First-principles data

Experiment gives GeZrO4 (I41/a) a volume of 10.41 Å³/atom (diffraction). GeZrO4 (space group P21/m) was studied in LDA, where its average volume per atom equals 10.8 Å3/atom.
Ca2AlNbO6 (space group P4/mmm, No. 123) was studied in GGA-PBE, where its formation energy from the elements equals -2.94 eV per atom.
Within LDA, InCuO (space group C2/m, No. 12) is found to have an electronic DOS in a window of about ±0.4 eV centered on the Fermi energy of 0.228 states/eV per atom.
SrTiO3 (space group R3m, No. 160) (on the lattice of BaTiO3) was studied in GGA-PBEsol, where its elastic stiffness c11 equals 209.3 GPa, its elastic stiffness c12 equals 54.48 GPa, its elastic stiffness c13 equals 19.37 GPa, its elastic stiffness c33 equals 158.0 GPa and its elastic stiffness c44 equals 9.12 GPa.